DFT results

Ga4NP2Sb [R3m] by PBEsol => volume 19.7 A^3/atom
CoGaSn [F-43m] by r2SCAN+rVV10 => volume 16.7 A^3/atom
Mg3S2Se [Cc] by SevenNet-l3i5 (machine-learned potential) => volume 24.3 A^3/atom
chalcopyrite AuInTe2 by SevenNet-0 (machine-learned potential) => volume 34.9 A^3/atom
In2Al4N3P3 [Cm] by PBEsol => volume 16.5 A^3/atom
LuSeF [Cmcm] by SOGGA => volume 20.0 A^3/atom
Rb2KRhF6 [Fm-3m] by MACE-MPA-0 (machine-learned potential) => volume 18.6 A^3/atom; vs experiment: volume = 17.48 Å³/atom (diffraction)
Hf2PtSe3STe2 [Cm], +1% equibiaxial strain in (001) by rVV10 => volume 26.2 A^3/atom
Mg2HgZn2Se5 [R3m], +2% uniaxial strain along [11-20] by r2SCAN => volume 25.6 A^3/atom
HgCd4SeTe4 [R3m] by r2SCAN => volume 34.0 A^3/atom
MgSe [R3m] by LDA => volume 25.4 A^3/atom
Ca2Al2Se5 [Ima2] by MACE-MPA-0 (machine-learned potential) => volume 25.1 A^3/atom
WPt3 [Pm-3m] by HSE06 => volume 15.2 A^3/atom
MgCd2Hg2Te5 [R3m] by AM05 => volume 34.7 A^3/atom
SrCa3Mg2Se6 [C2] by PBEsol => volume 24.4 A^3/atom
ScZrNi2 [Cmmm] by PBEsol => volume 15.6 A^3/atom
AgNbSe3 [Cmcm] by PBEsol => volume 20.5 A^3/atom
AgCuZn2 [P63/mmc] by PET-MAD-S 1.6 (machine-learned potential) => volume 14.9 A^3/atom
Al4NPSb2 [Pm] by MACE-MPA-0 (machine-learned potential) => volume 21.5 A^3/atom
Sn2PtSSe5 [P3m1], under an applied pressure of 2 GPa by optB88-vdW => volume 23.6 A^3/atom
Co2Fe3 [C2/m] by r2SCAN => volume 11.4 A^3/atom
Ag5Sn [R32], +2.4% biaxial strain in the (10-10) plane by r2SCAN => volume 18.7 A^3/atom
CuO [P42/mmc], +3% equibiaxial strain in (100) by PET-MAD-S 1.6 (machine-learned potential) => volume 11.0 A^3/atom; vs experiment: unstrained CuO (C2/c): volume = 9.85 Å³/atom (diffraction)
ZrZn2Ge [I4/mmm] by PET-OMAD-S (machine-learned potential) => volume 16.7 A^3/atom